Simulation summary

According to rev-vdW-DF2, AuSe4S2Br2 [P-1] has a net magnetic moment μ of 0.0 μ_B/atom. According to r2SCAN, the lanthanum rhodium silicide La4Rh3Si [Pmm2] has a V/N of 24 Å³/atom. At the r2SCAN level, Th2(CN2)N2 [P-3m1] shows a net magnetic moment μ of 0.0 μ_B/atom. At the r2SCANh level, the magnesium mercury cadmium sulfide MgHgCd2S4 [I-42m] shows a calculated minimum vertical gap between the valence and conduction bands of 2.20 eV, a calculated E_gap with SO coupling of 2.19 eV, a density of 4.86 g/cm3 and an energy above the convex hull of competing phases of 18 meV atom⁻¹. According to r2SCAN, intermetallic Sr2Cu15Zn2 [R-3m] has a density of 7.68 g/cm3, an energy above the convex hull of competing phases of 28 meV atom⁻¹, a cohesive energy per atom of 3.46 eV/atom and a DOS at the Fermi level of 0.33 per eV per atom. According to r2SCAN, Ni7PdGe8 [P-1] has a V/N of 14 Å³/atom. According to Eliashberg theory (on r2SCAN's linear response, with PBEsol's spin-orbit correction), the thorium rhodium silicide ThRhSi3 [I4mm] has a r2SCAN electronic specific heat coefficient γ, including any spin-orbit correction of 5.15 mJ/(mol K²), an anisotropic Eliashberg Tc (r2SCAN, with any spin-orbit correction) of 0.6 K, a λ of 0.43, a Tc from the isotropic Eliashberg equations using r2SCAN with any SOC correction applied of 0.6 K, a London magnetic penetration depth of the defect-free crystal (r2SCAN plus any SOC correction) of 60 nm and a r2SCAN superconducting coherence length in the clean limit, including any spin-orbit correction of 982 nm. According to r2SCAN+rVV10, the hafnium aluminum carbide Hf4AlC2 [Cmcm] has a density of 11.46 g/cm3, an energy above the convex hull of competing phases of 70 meV atom⁻¹, a cohesive energy per atom of 7.35 eV/atom and a DOS at the Fermi level of 0.39 per eV per atom. At the r2SCAN+rVV10 level, SiS2 [P21/c] shows a shear modulus of 11 GPa and a modulus of elasticity of 28 GPa. According to r2SCAN+U, the zinc manganese sulfide Zn3MnS4 [P3m1] has a formation enthalpy of -1.0 eV/atom. According to r2SCAN, Pt5Zn2Sn [I4/mmm] has a formation enthalpy of -0.5 eV/atom. According to r2SCAN, with independent particles, intermetallic La2Fe2Ni15 [R-3m] has an extinction coefficient k of the film at 193 nm of 1.96, a Re(ñ) of the film at 193 nm of 1.04 and a thickness needed to block 193 nm light to OD 3 of 57 nm. According to Boltzmann equation in r2SCAN, with O's mass set to 70, Sr6ZrO8 [Fm-3m] (temperature: 520, mass of: O, mass: 70.0) has a relative coherence contribution to the lattice thermal conductivity at 520 K (BTE, r2SCAN, one element's mass changed) of 18.00 %, a r2SCAN BTE 4ph share of heat-carrying phonon scattering at T = 520 K with mass substitution on one element of 14.0 %, a Λ50 at 520 K (phonon BTE, r2SCAN, mass of one element changed) of 9.2 nm, a κL along a at 520 K (BTE, r2SCAN, one element's mass modified) of 2.22 W m⁻¹ K⁻¹, a phonon thermal conductivity along the b axis at T = 520 K from r²SCAN Boltzmann transport calculations with the mass of one atomic species modified of 2.22 W m⁻¹ K⁻¹ and a c-axis lattice thermal conductivity at 520 K from the Boltzmann transport equation in r2SCAN with the atomic mass of one element altered of 2.22 W m⁻¹ K⁻¹. At the r2SCAN+D4 level, Sb4S3 [R-3m] shows a net magnetic moment μ of 0.0 μ_B/atom. According to r2SCAN, the (201) face of intermetallic HoScOs [Pnma] has a WF of 3.2 eV. According to HSE06, Dion–Jacobson KCa2Nb3O10 [P21/m] has a calculated band gap of 3.5 eV. In the lab, it shows an optical gap of 3.5 eV (at an unstated temperature).